Computed values

orthorhombic Rb3AgH4 in Imm2 was studied in HLE16, where its effective mass of electrons equals 0.97 m_0.
Within r2SCAN+rVV10, orthorhombic Sc3Hf2TaPt6 in Cmmm is found to have an E_f of -1.04 eV/atom.
Within HSE06, tetragonal Li2CdSiTe4 in I-42m (-2.25% uniaxial strain parallel to [001]) is found to have an average volume per atom of 30.2 Å³/atom.
tetragonal Pb3SnS4 in P4/mmm (P4/mmm-ordered) was studied in r2SCAN, where its ρ equals 6.883 g/cc and its nearest-neighbor distance averaged over all atoms equals 2.947 Å.
Within LDA+U, RbTiPO5 in Pna21 (at 2.5 GPa) (remark: doubtful) is found to have a direction-averaged hole mass m_h (harmonic mean) of 1.993 m_0.
orthorhombic Hg4MgSe4Te in Imm2 was studied in HSE06, where its theoretical min. direct gap equals 0.337 eV.
When C8H12N4 (P-1) is measured, the volume is 9.86 Å³/atom (183 K, diffraction). Within r2SCAN+D3(BJ), C8H12N4 in P-1 is found to have an average volume per atom of 9.3 Å³/atom.
tetragonal LiLa2AgO2S2 in P-4m2 was studied in PBEsol, where its average volume per atom equals 17.5 Å³/atom.
MgCdZnPbS4 in I-4 was studied in PET-OMAD-S (machine-learned potential), where its incompressibility equals 55 GPa.
La2NiCuGe2 in P-6m2 (-1% biaxial strain in the (0001) plane) was studied in MACE-MPA-0 (machine-learned potential), where its energy relative to the unstrained structure equals 1.671 meV atom⁻¹ and its direction-averaged in-plane stress σ_ip (positive for tension) equals -1.238 GPa.
In experiments on Fe3Al (D03, Fm-3m), the ordered moment is 1.46 μB (for Fe, 298 K, A site, neutron diffraction). L12 Fe3Al was studied in PBEsol, where its mean density of states in a window of roughly ±0.2 eV centred on E_F equals 0.607 states/eV per atom, its spin polarization around the Fermi energy equals -13.52 % and its largest single-site spin moment (m_max) equals 2.273 Bohr magnetons.
Within r2SCAN, tetragonal Pb4Bi2O in I4/mmm is found to have an average volume per atom of 29.5 Å³/atom.